formula & symmetry & case & functional & remark & result & experiment \\
\hline
Cd4HgS5 & I-4 & - & Stillinger-Weber (force field) & - & G$_{H}$ 37.69 GPa; Hill-averaged Young's modulus 94.14 GPa; C$_{11}$ 108.0 GPa; C$_{12}$ 37.64 GPa; C$_{13}$ 41.73 GPa; C$_{33}$ 104.0 GPa & - \\
Fe2O3 & R-3c & -0.8% biaxial strain in the (0001) plane & DFT (PBEsol) & doubtful: the run may have ended in a false, metastable or unconverged electronic or spin state & computed energy gap 0.00 eV & unstrained Fe2O3 (hematite (corundum type), R-3c): band gap 2.0 eV (literature experiment) \\
cubic barium titanate & - & under uniaxial strain of +3% in the [111] direction, other dimensions fixed & r2SCAN meta-GGA & - & strain energy E$_{s}$ 11.64 meV atom⁻¹; uniaxial stress (tension positive) 9.903 GPa & - \\
Hf$_{3}$ZrO$_{8}$ & P-4m2 & under 12 GPa & HSE06@PBE & - & computed E$_{g}$^dir 6.427 eV & - \\
Ba$_{2}$TiRuO$_{6}$ & Amm2 & - & DFT (PBE) & - & formation energy from the elements -2.46 eV/atom & - \\
24R-silicon carbide & R3m & (0001)-plane biaxial strain: +1.2% & DFT (PBE) & - & computed energy gap 1.67 eV & unstrained SiC (24-layer polytype, R3m): band gap 2.73 eV (optical) \\
Sr$_{2}$CuCrF$_{10}$ & P-1 & - & r2SCAN meta-GGA & - & computed E$_{CBM}$ − E$_{VBM}$ over the mesh k-points only (may exceed the true E$_{g}$, taken as 0 if below 0.1 eV) 0.00 eV & - \\
Ti3PtGe4 & Pm & - & DFT (PBEsol) & - & density of states within about 0.2 eV of the Fermi energy 0.510 states/eV per atom & - \\